Calculated properties

- CdHg2S4Sn in Pmmm: r²SCAN (remark: doubtful) formation energy -0.32 eV/atom
- Zn2SeTe in R3m, +2.4% biaxial strain in the (0001) plane, other dimensions held: GGA-PBEsol energy relative to the unstrained cell 9.517 meV/atom
- Rb2MnF4 in I4/mmm: GGA-PBE (remark: doubtful) hole mass (harmonic mean over directions) 7.672 m_e
- AuNiO2 in P63/mmc, +1.5% uniaxial strain along [1-100]: MACE-MPA-0 (machine-learned potential) energy relative to the unstrained cell 0.816 meV/atom, uniaxial stress, positive in tension 1.449 GPa
- α-Br3CsSn, under biaxial strain of +2.4% in the (001) plane, other dimensions fixed: GGA-PBEsol mean distance to the nearest neighbour 3.168 Å, shortest distance from Cs to its first shell of neighbours 4.138 Å, longest distance from Cs to its first shell of neighbours 4.187 Å
- rutile O2Ti in P42/mnm: GGA-PBEsol density 4.281 g/cm³, mean distance to the nearest neighbour 1.942 Å, lattice constant a 4.591 Å, lattice constant c 2.939 Å, shortest distance from Ti to another atom 1.942 Å; vs lab value: density 4.26 g/cm³ (rutile, specific gravity), a = 4.59 Å (tP6)
- Ga5Pb3 in C222: r²SCAN density 8.416 g/cm³, mean distance to the nearest neighbour 2.862 Å, lattice constant a 3.449 Å, lattice constant b 10.29 Å, lattice constant c 10.79 Å, mean distance from the Ga site to its 6 nearest neighbours 2.849 Å
- NaBiSeTe in P3m1: GGA-PBEsol computed band gap 0.79 eV
- K2O3RbV in P213: PBE+U largest spin moment on one atom 0.000 μB
- CoPtW2 in Pmm2, at p = 2 GPa: GGA-PBEsol computed band gap 0.00 eV
- GeSiC2 in P3m1: GGA-PBEsol computed smallest direct gap 2.568 eV
- O3SiZn in C2/m, under uniaxial strain of -2.25% in the [010] direction: GW (G₀W₀@PBE) computed smallest direct gap 5.085 eV
- C2HfTi in P4/mmm: GGA-PBEsol bulk modulus 255 GPa
- HgZnSTe in Pmm2, -0.8% biaxial strain in the (001) plane: PET-OMat-S+D3(BJ) (machine-learned potential) volume 26.7 Å³/atom
- beta-Si3N4 in P63/m, +2% uniaxial strain along [0001], other dimensions held: GGA-PBEsol lowest optical phonon at the zone centre (negative if imaginary) 172.3 cm⁻¹, mean electronic relative permittivity 4.344; vs lab value: unstrained Si3N4 (P63/m): electronic permittivity 4
- CHf3N3Zr in Pm, +2.4% [100] uniaxial strain, lateral dimensions fixed: GGA-PBEsol mean distance to the nearest neighbour 2.275 Å, shortest distance from C to its first shell of neighbours 2.266 Å, longest distance from C to its first shell of neighbours 2.289 Å
- Co2IrTi in P4/mmm: rSCAN density of states within about 0.2 eV of the Fermi level 0.962 states/eV per atom, mean Fermi velocity 3.218 10⁵ m/s
- N3PTi in Amm2: PET-MAD-S 1.6 (machine-learned potential) bulk modulus 174 GPa
- rock-salt InSe in Fm-3m: SevenNet-l3i5 (machine-learned potential) (remark: doubtful: it includes the strain energy of another functional's geometry) energy relative to the P63/mmc structure 88.14 meV/atom
- AlGa3O6 in R3: GGA-PBE lattice constant a 5.001 Å, lattice constant c 13.50 Å, density 5.657 g/cm³, mean distance to the nearest neighbour 1.927 Å
- RuRhCo2Al4 in Pmm2: GGA-PBEsol volume 12.3 Å³/atom
- GeMgN2 in P3m1, biaxially strained by +1% in the (0001) plane: GW (G₀W₀@PBE) computed smallest direct gap 1.120 eV; vs lab value: GeMgN2 (Pna21): band gap 4.28 eV (film, optical transmittance)
- Ba2O6RuSn in P4/mmm, lattice fixed to that of Sr2RuSnO6: GGA-PBE density of states within about 0.2 eV of the Fermi level 0.333 states/eV per atom, spin polarisation near the Fermi level 2.72 %, largest spin moment on one atom 0.856 μB
- BiI in Pm-3m: GGA-PBE mean Fermi velocity 7.791 10⁵ m/s